Computed values

Compound & Space group & Case & Method & Remark & Result & measured \\
\hline
W$_{2}$SeTe$_{3}$ & P3m1 & - & PET-OMAD-S+D3(BJ) (machine-learned potential) & without LO-TO splitting & top zone-centre optical mode 279 cm⁻¹ & - \\
CaZnF$_{2}$I$_{2}$ & R$\bar{3}$m & - & PET-MAD-S 1.6+D3(BJ) (machine-learned potential) & - & atomic volume 31.8 A^3/atom & - \\
WMoCo$_{6}$ & P$\bar{6}$m2 & - & DFT (PBE) & - & atomic volume 11.5 A^3/atom & - \\
Li$_{2}$BiNbO$_{6}$ & R$\bar{3}$ & - & DFT (PBEsol) & - & elastic stiffness coefficient c$_{13}$ 93.39 GPa; elastic stiffness coefficient c$_{33}$ 206.9 GPa; elastic stiffness coefficient c$_{44}$ 90.19 GPa; Poisson's ratio from the Hill-averaged bulk and shear moduli 0.248; longitudinal sound velocity v$_{l}$ (polycrystalline) 6.150 km/s; transverse acoustic velocity v$_{T}$ in polycrystalline form 3.559 km/s & - \\
wurtzite BN & - & - & DFT (PBE) & - & calculated band gap 5.21 eV & BN (phase not stated): band gap 6.0 eV (indirect) \\
FeTaSe$_{4}$ & P$\bar{6}$m2 & lattice fixed to that of FeTaS$_{4}$ & rev-vdW-DF2 & - & average nearest-neighbor distance ⟨d$_{NN}$⟩ 2.468 angstrom; average distance from the Se site to its 3 nearest neighbors 2.468 angstrom & - \\
PbSO$_{3}$ & P2$_{1}$/m & - & LAK & doubtful & m$_{e}$* 0.71 mₑ & - \\
TiPTe$_{3}$ & R$\bar{3}$ & - & HSE06 hybrid DFT & - & largest local magnetic moment (spin contribution) 1.061 μB & - \\
Ta3CN2 & Imm2 & +2.25% shear strain between [001] and [100] & PET-MAD-S 1.6 (machine-learned potential) & - & E(ε) − E(0) 3.447 meV per atom; σ$_{shear}$ 4.102 GPa & - \\
MgCl$_{2}$ & Pmma & - & GW (G₀W₀@PBE) & - & calculated minimum vertical band gap 7.054 eV & MgCl2 (R-3m): band gap 7.5 eV (estimated from Cl K X-ray emission and absorption spectra) \\
Zn$_{6}$Te$_{5}$S & P31m & - & HSE06@PBE & - & calculated minimum vertical band gap 1.924 eV & - \\
Sn$_{2}$Sb$_{2}$Se$_{5}$ & Cm & - & DFT (PBE) & - & formation energy -0.30 eV atom⁻¹ & Sn2Sb2Se5 (phase not stated): formation enthalpy -338.6 kJ/mol, or -0.3899 eV/atom (298 K, EMF) \\
GeSb2SeTe3 & - & sheet, +2% biaxial strain in its plane & HSE06@PBE & - & calculated band gap 0.98 eV & - \\
MgHgZnS3 & P3m1 & -1.6% biaxial strain in the (0001) plane & DFT (PBEsol) & - & lowest q = 0 optical phonon frequency ν$_{opt}$ (minus sign if imaginary) 29.16 cm⁻¹ & - \\
B2 PtTi & Pm-3m & - & DFT (PBEsol) & - & ρ$_{calc}$ 13.05 g cm⁻³; average nearest-neighbor distance ⟨d$_{NN}$⟩ 2.718 angstrom; unit-cell edge length a 3.139 angstrom; average distance from the Pt site to its 8 nearest neighbors 2.718 angstrom & a = 3.192 Å (diffraction) \\
SiGe & I$\bar{4}$m2 & - & RPBE & without LO-TO splitting & top zone-centre optical mode 455 cm⁻¹ & Si0.5Ge0.5 (diamond-type random alloy, Fd-3m): highest zone-centre phonon 490 cm⁻¹ (film, 300 K, Raman scattering) \\
Ba$_{3}$ZrTi$_{2}$O$_{9}$ & Pmm2 & at 16 GPa & r2SCAN meta-GGA & doubtful & hole effective mass (harmonic mean over directions) 1.242 mₑ & - \\
PbSiO$_{4}$ & P2$_{1}$ & - & DFT (PBE) & - & average distance from the Pb site to its 4 nearest neighbors 2.148 angstrom & - \\
LuMn$_{4}$Al$_{8}$ & I4/mmm & at 4 GPa & TPSS & - & calculated band gap 0.00 eV & - \\
Ti$_{2}$VCN$_{2}$ & C2/m & - & LAK & - & calculated band gap 0.00 eV & - \\
MgCdSn4O6 & P3m1 & - & DFT (PBE) & - & atomic volume 18.8 A^3/atom & - \\
GaAlSb$_{2}$ & Cm & uniaxially strained by -1.6% along [001] & PET-OMAD-S (machine-learned potential) & - & E(ε) − E(0) 1.414 meV per atom; longitudinal stress in uniaxial tension (+) or compression (−) -0.962 GPa & - \\
Li4In2GaSb & R-3m & - & rSCAN & - & calculated band gap 0.00 eV & - \\
NaBaZrBiO$_{6}$ & P4/nmm & - & r2SCAN meta-GGA & - & formation energy -2.45 eV atom⁻¹ & - \\
ZnMn$_{2}$Se$_{4}$ & Fd$\bar{3}$m & - & MACE-MPA-0 (machine-learned potential) & - & atomic volume 21.8 A^3/atom & - \\
Sn$_{2}$Ge$_{5}$C & P3m1 & - & r2SCAN meta-GGA & - & formation energy 0.33 eV atom⁻¹ & - \\
TiS$_{2}$ & P$\bar{3}$m1 & - & PBE+D3(BJ) & - & atomic volume 18.0 A^3/atom & volume 19.14 Å³/atom (diffraction) \\
ZrNb$_{3}$Si$_{4}$ & Pmm2 & - & PET-OMAD-S (machine-learned potential) & - & formation energy -0.47 eV atom⁻¹ & - \\
GaBP$_{2}$ & P3m1 & +1% biaxial strain in (0001), no Poisson relaxation & DFT (PBEsol) & - & E(ε) − E(0) 2.542 meV per atom; average of the two in-plane principal stresses (tension taken as positive) 2.562 GPa & - \\
RuCoIrPtSi$_{8}$ & Pmm2 & +1.2% biaxial strain parallel to (001) & DFT (PBEsol) & - & near-Fermi-level density of states (DOS, window half-width ≈ 0.4 eV) 0.312 states/eV per atom & - \\
Na$_{2}$PbSn & P6$_{3}$/mmc & - & BLYP & - & atomic volume 33.5 A^3/atom & - \\
YGaN$_{2}$ & P3m1 & at 3 GPa & GW (G₀W₀@PBEsol) & - & calculated band gap 1.62 eV & - \\